Calculated properties

Within r2SCAN+U, cadmium iron fluoride (CdFeF4) (space group I4_1) is found to have a mean atomic volume of 12.5 A^3/atom.

Within r2SCAN+rVV10, Ba3In2S5Cl2 (space group Imm2) is found to have a mean atomic volume of 29.9 A^3/atom.

In the lab, C6H4NBr2Cl (Pnma) shows a volume of 14.87 Å³/atom (293 K, diffraction). Within r2SCAN+D4, C6H4NBr2Cl (space group Pnma) is found to have a mean atomic volume of 14.4 A^3/atom.

technetium cobalt rhodium phosphide (TcCo2RhP2) (space group Pmn2_1) was studied in r2SCAN+rVV10, where its mean atomic volume equals 11.6 A^3/atom.

Cs2PbSn (space group Pmmn) was studied in r2SCAN+rVV10, where its mean atomic volume equals 48.1 A^3/atom.

potassium rhodium oxide (K3RhO4) (space group I-42m) was studied in r²SCAN, where its mean atomic volume equals 18.3 A^3/atom.

Within r²SCAN, KB4F13 (space group P1) is found to have a mean atomic volume of 13.3 A^3/atom.

rubidium bromide (RbBr5) (space group P4bm) was studied in r2SCAN+rVV10, where its mean atomic volume equals 32.9 A^3/atom.